PBEsol+SOC predicts that epsilon-niobium mononitride has a density of states within about 0.2 eV of the Fermi level of 0.579 states/eV per atom.
PET-OMat-S (machine-learned potential) predicts that LT-PtTiGe ((110) in-plane biaxial strain of +2.4%, no out-of-plane cell relaxation) has an energy relative to the unstrained cell of 20.51 meV/atom and a mean in-plane stress, positive in tension of 7.157 GPa.
r2SCAN gives CoRu3Sc2 (R-3m) (+2% strain applied along the [0001] axis) a volume of 16 Å³ per atom.
vdW-DF2 predicts that C16H4Br4N4 (P-1) (biaxial ε∥ = +2.4%, (100) plane) has a hole mass (harmonic mean over directions) of 1.718 m_e.
HSEsol predicts that PbPd2 (P63/mmc) has a density of states within about 0.2 eV of the Fermi level of 0.367 states/eV per atom.
PBEsol predicts that TiCr2VC2 (P63/mmc) (on the lattice of TiCr2AlC2) (remark: doubtful) has a magnetic moment of 0.1 μB per atom.
r2SCAN-L predicts that In3S4 (Fd-3m) (-0.5% strain applied along the [001] axis) has a calculated band gap of 0.0 eV.
MS-B86bl gives Sn8La2SrBa5 (I4/mmm) (remark: doubtful: it includes the strain energy of another functional's geometry) a formation energy of -0.6 eV per atom.
HSEsol gives Cu2NiFe (I-4m2) a calculated band gap of 0.0 eV.
HSE06 predicts that Sn4C5 (C2/m) (remark: doubtful: it includes the strain energy of another functional's geometry) has a formation energy of 1.8 eV per atom.
PBEsol predicts that GaZnAg2Pd4 (P4/mmm) (in the unit cell of Pd4Ag2ZnHg) has an elastic constant C33 of 142.8 GPa, an elastic constant C44 of 64.44 GPa, a Poisson's ratio (Hill average) of 0.333, a longitudinal speed of sound in a polycrystal of 4.113 km/s, a transverse speed of sound in a polycrystal of 2.059 km/s and an elastic Debye temperature of 275.7 K.
PBEsol predicts that FeK2FCl4 (P4/mmm) (remark: not the ground state; doubtful: two programs disagree under PBEsol) has a refractive index at 589 nm of 1.792 and an extinction coefficient at 589 nm of 0.595.
r2SCAN predicts that Au4Sn2BiSb (P2) has a density of states within about 0.4 eV of the Fermi level of 0.445 states/eV per atom.
Stillinger-Weber (force field) predicts that ZnCd4S5 (I-4m2) has a lowest optical phonon at the zone centre (negative if imaginary) of 59.37 cm⁻¹.
PBEsol gives MnB (Cmcm) (+2% biaxial strain in the (001) plane) a magnetic moment of 0.9 μB per atom. When unstrained MnB (Cmcm) is measured, the saturation moment per atom is 0.77 μB (10 K, vibrating-sample magnetometry).
GAM predicts that Ni3CoHf4Ge4 (I-42m) (biaxial ε∥ = -2%, (001) plane) has a calculated band gap of 0.0 eV.